Formula; Space group; Case; experiment; Method; E_vac − E_CBM [eV]
CsICl2; R-3m; (11-20) surface, 12.0 Å film; -; DFT (LDA); 3.90
rhombohedral germanium monoselenide (11-20); R3m; 11.7-Å-thick slab; GeSe (Pnma): electron affinity 4.27 eV (ionisation energy less the band gap); HSE06@PBE; 4.03